[PET-OMAD-S (machine-learned potential)] Pt5Al3 (Pbam, no. 55): compression modulus = 207 GPa
[r²SCAN] VZnCd2 (P4/mmm, no. 123): volume = 17 Å3/atom
[r²SCAN] Sr2Tl2Se5 (Ima2, no. 46): calculated band gap = 0.0 eV
[vdW-DF-cx] BaSrRhH5 (Imm2, no. 44), uniaxial ε_[100] = +2.4%, ε_⊥ = 0: calculated smallest direct gap = 0.747 eV
[r2SCAN+D4] In2Ga4PSb5 (P3m1, no. 156): volume = 29 Å3/atom
[optB88-vdW] Au2SiTe3 (Cm): N(E) within ~0.4 eV of E_F = 0.403 states/eV per atom
[PET-OMat-S (machine-learned potential)] Mn3Cu2Cd3 (Immm, no. 71): E_f = 0.2 eV per atom
[MACE-MPA-0 (machine-learned potential)] Sc2TiP3 (P-3m1, no. 164): E_f = -1.4 eV per atom
[rev-vdW-DF2] ZrTaW (Imma) (remark: doubtful: it includes the strain energy of another functional's geometry): E_f = -0.1 eV per atom
[OFR2] MnCoZn2 (I4/mmm, no. 139), pressurized to 3 GPa: net spin moment = 1.2 μB per atom
[MS-B86bl] Mg3MoN4 (Pmn21, no. 31), (010)-plane biaxial strain: +1.5% (remark: doubtful): hole conductivity effective mass (directional harmonic mean) = 1.760 m_e
[HSE06] ordered Sc0.25Al0.75N (P-43m, no. 215): volume = 11 Å3/atom
[DD-RSH-CAM] beta-PbO (Pbcm), at 2 GPa: calculated smallest direct gap = 3.256 eV; vs lab value: PbO (P4/nmm) at ambient pressure: smallest direct gap 2.84 eV (300 K, optical absorption)
[PBEsol] TiW2CrCo8 (P3m1): calculated band gap = 0.0 eV
[MS-B86bl] ZrTaV4 (Pmma, no. 51): calculated band gap = 0.0 eV
[SevenNet-l3i5 (machine-learned potential)] Cu2GaAlO4 (P-3m1, no. 164): compression modulus = 164 GPa
[PET-OMat-S (machine-learned potential)] beta-MoGe2 (I4/mmm, no. 139), uniaxial [100] strain of -1.5%: volume = 15 Å3/atom; vs lab value: unstrained MoGe2 (Pnma): volume 15.65 Å³/atom (diffraction)
[GW (G₀W₀@PBE)] Ca3Ga2O6 (I4/mmm, no. 139), uniaxial [100] strain of -1%: calculated band gap = 3.1 eV
[PBEsol+DMFT] Co3Pt8 (C2/m, no. 12), in the Co3Ni8 lattice: maximum dynamically screened moment of a d shell in the paramagnetic state = 0.510 Bohr magnetons, maximum equal-time d-shell moment = 1.461 Bohr magnetons, m*/m_band = 1.385
[PBEsol] BaWO3 (Pm-3m, no. 221): volume = 13 Å3/atom
[PBEsol] Cu2CdSnTe4 (I-42m, no. 121), (110)-plane biaxial strain: -2.4%: calculated band gap = 0.0 eV
[GFN1-xTB (tight binding)] SnSi4C3Ge2 (Imm2, no. 44): N(E) within ~0.2 eV of E_F = 0.153 states/eV per atom